First-principles data

According to PBEsol, As substituting for Ge (site 1 of 5) in Mo4Ge5Si3 (space group Pm) (10% As) has a lattice parameter a of 6.255 Å, a unit-cell edge length b of 3.379 Å, a unit cell dimension c of 8.490 Å, a mean distance between the dopant and its 10 nearest neighbours of 2.759 Å and a lattice volume change on a per-atom basis of 0.132 %.
According to PET-OMAD-S (machine-learned potential), HfO₄Si (space group P4̄2₁m, No. 113) has a volume per atom of 10.0 A^3/atom. When HfO4Si (I41/amd) is measured, the volume is 10.73 Å³/atom (diffraction).
According to PBEsol, a (100)-oriented surface of S₂Zr (space group Pca2₁, No. 29) (6.4 Å film) has a theoretical VBM–CBM gap of 1.13 eV. When bulk S2Zr (phase not stated) is measured, the band gap is 1.7 eV (bulk).
At the SevenNet-0 (machine-learned potential) level, a (100)-oriented surface of ordered NiGe₀.₅Si₀.₅ (space group P2₁, No. 4) (13.7 Å film) shows a surface formation energy of 0.31 J/m2.
At the PBE level, a (100)-oriented surface of ε-Au₃In (4.7 Å film) shows a density of states N(E) averaged over approximately EF ± 0.2 eV of 0.293 states/eV per atom.
At the PBEsol level, a (112̄0)-oriented surface of GeSSnTe (space group R3m, No. 160) (4.1 Å film) shows an ionization potential (IP) of 4.85 eV.
At the PBE level, Al₄CoFe₂Ni (space group P4/mmm, No. 123) shows a density of 5.955 g/cm3, an avg. NN distance rNN of 2.472 Å, an average distance from Ni to its 8 nearest neighbors of 2.498 Å and an average distance from Co to its 8 nearest neighbors of 2.464 Å.
According to LDA, neutral Si on the Co site in CoNiSi₄ (space group P4/mmm, No. 123) (under -1% of biaxial strain in the (001) plane, 24-atom cell, from the pure elements) (remark: doubtful: it includes the strain energy of another functional's geometry) has an energy of formation of 3.62 eV.
According to HSE06@PBE, the (100) surface of Ga5P2As3 (space group Imm2) (5.9 Å film) has an ionization potential (IP) of 5.52 eV.
At the PW91 level, a 2D sheet of Cl₃Cr shows an EA of 5.06 eV.
According to revPBE, the (111) surface of L12 Fe3Pt (space group Pm-3m) (4.2 Å film) (remark: doubtful: it includes the strain energy of another functional's geometry) has a surface formation energy of 1.88 J/m2.
According to rVV10, a neutral Te interstitial in MoSTe₃W (space group P3m1, No. 156) (24-atom cell, from the pure elements) has an energy of formation of 4.16 eV.
At the PBEsol level, AlGa₃In₄Sb₈ (space group I4̄m2, No. 119) shows a formation enthalpy of -0.08 eV atom⁻¹.
At the r2SCAN level, Mn on the Co site in CoKO₂ (space group Cmme, No. 67) (1 in 8) (remark: doubtful) shows a total spin magnetic moment of the cell of 0.158 Bohr magnetons and a maximum site-projected spin moment of 2.563 Bohr magnetons.
According to PBE+D3(BJ), a neutral Se vacancy in WMoS2Se2 (space group P-6m2) (24-atom cell) has a mean outward relaxation of the nearest neighbours around the defect of -0.050 Å and a maximum displacement of a host atom from its unrelaxed position of 0.064 Å.
At the LDA level, ScGe (space group Cmcm) (remark: doubtful: it includes the strain energy of another functional's geometry) shows a formation enthalpy of -0.92 eV atom⁻¹.
According to SevenNet-0 (machine-learned potential), a (100)-oriented surface of GeSbZr (space group P4/nmm, No. 129) (7.6 Å film) has a surface formation energy of 1.10 J/m2.
According to HSE06@PBE, a neutral Ge monovacancy in GeO₂ (space group P4₃2₁2, No. 96) (24-atom cell) has a theoretical HOMO-LUMO gap of 2.352 eV, a total spin magnetic moment of the cell of 4 Bohr magnetons and a maximum site-projected spin moment of 0.584 Bohr magnetons.
According to LDA, a (100)-oriented surface of ordered Hg₀.₅Zn₀.₅F₂ (space group Cmmm, No. 65) (14.0 Å film) has an avg. NN distance rNN of 2.043 Å, a film thickness measured between the outermost atomic centers of 13.15 Å and a separation of the closest pair of atoms of 1.935 Å.
At the PET-MAD-S 1.6 (machine-learned potential) level, ordered Sn₀.₁₂₅Si₀.₃₇₅Ge₀.₅ (space group P4̄3m, No. 215) shows a formation enthalpy of 0.06 eV atom⁻¹.
According to r2SCAN, a (112̄0)-oriented surface of PdTe₂ (space group P3̄m1, No. 164) (4.0 Å film) has a density of states N(E) averaged over approximately EF ± 0.2 eV of 0.482 states/eV per atom.
At the PBEsol level, a (010)-oriented surface of ordered Sn₀.₅Ge₀.₅S (space group Cm, No. 8) (5.9 Å film) shows an ionization potential (IP) of 4.38 eV.
According to HSEsol, a 2D sheet of ClCrO (space group Pmmn, No. 59) (2 layers) has an ionization potential (IP) of 7.57 eV.
According to LDA, a (0001) film of LiHg3 (about 7 Å thick, with Zn for the outermost Hg) (remark: doubtful) has a density of states N(E) averaged over approximately EF ± 0.2 eV of 0.468 states/eV per atom.
At the LDA level, a neutral Zr interstitial in N₂SZr₂ (space group P6₃/mmc, No. 194) (40-atom cell, from the pure elements) (remark: doubtful: it includes the strain energy of another functional's geometry) shows an energy of formation of 3.22 eV.
At the PBEsol level, CN₆Ti₇ (space group R3̄m, No. 166) shows a lattice parameter a of 2.983 Å and a unit cell dimension c of 51.11 Å.
According to PBEsol, a (110)-oriented surface of HLi (space group Fm3̄m, No. 225) (14.1 Å film) has a surface formation energy of 0.80 J/m2.
At the PBE level, Ge₂Ni₃PtSi₂ (space group Amm2, No. 38) shows a lattice parameter a of 3.401 Å, a unit-cell edge length b of 6.434 Å and a unit cell dimension c of 9.774 Å.
According to RPBE, NiPdSi₂ (space group Pmn2₁, No. 31) has a density of states N(E) averaged over approximately EF ± 0.2 eV of 0.291 states/eV per atom.
At the r2SCAN level, a (101̄0)-oriented surface of NiTe₂Zn (space group P3̄m1, No. 164) (7.3 Å film) shows a WF of 4.83 eV.
According to SevenNet-l3i5 (machine-learned potential), a neutral vanadium monovacancy in PtTi₂V (space group Fm3̄m, No. 225) (32-atom cell, from the pure elements) has an energy of formation of 0.63 eV.
At the GFN1-xTB (tight binding) level, a 2D sheet of ordered ZrSe₁.₅S₀.₅ shows a theoretical VBM–CBM gap of 0.74 eV.